Computed values

With r²SCAN0, we obtain for rhombohedral ZnAlPSe in R3m a calculated minimum vertical band gap of 4.141 eV. With SevenNet-0 (machine-learned potential), we obtain for tetragonal NaBaTi2O6 in P4/mmm an average volume per atom of 12.5 Å³/atom. With GGA-PBEsol, we obtain for monoclinic Sr4PbTe4Se in Cm a max. Γ phonon freq. (computed cell) of 139.7 cm^-1 and an energy of mixing ΔE_mix (reference states: Sr4PbSe5 and Sr4PbTe5, both in space group I4/m) of 11.38 meV per atom. Calculations on CaCuSb in P63/mmc with AM05 yield an average volume per atom of 22.8 Å³/atom. In the lab, it shows a volume of 23.29 Å³/atom (diffraction). Calculations on Rb3SeO4F in P-43m with WC yield an E_f of -1.69 eV atom⁻¹. Calculations on cubic perovskite BaMoO3 in Pm-3m (+0.5% uniaxial strain along [001]) with r²SCAN yield a calculated E_gap of 0.00 eV. Calculations on tetragonal CsRbK4Te2H2 in I4/mmm (-4.5% uniaxial deformation along [110], cell otherwise fixed) with AM05 yield an energy relative to the unstrained structure of 7.544 meV per atom and a stress along the uniaxial loading direction (positive for tension) of -1.724 GPa. Calculations on tetragonal HfIn2Ga in I-4m2 (same cell size and shape as HfIn2Al) with HISS yield a near-Fermi-level density of states (DOS, window half-width ≈ 0.2 eV) of 0.252 states/eV per atom and a Fermi velocity averaged over the Fermi surface of 9.032 10⁵ m/s. Calculations on orthorhombic V5Pt in Cmmm (same cell size and shape as Ta5Pt) with GGA-PBEsol (remark: without LO-TO splitting) yield a highest-frequency Γ mode without LO–TO splitting of 183 cm^-1. With LDA, we obtain for cubic ScTiW4 in F-43m a calculated E_gap of 0.00 eV. With optB88-vdW, we obtain for TiHfPtSe6 in P312 (remark: without LO-TO splitting) a highest-frequency Γ mode without LO–TO splitting of 235 cm^-1. Calculations on tetragonal Ag2LiAsTe4 in I-4 with HSE yield a calculated E_gap of 0.62 eV.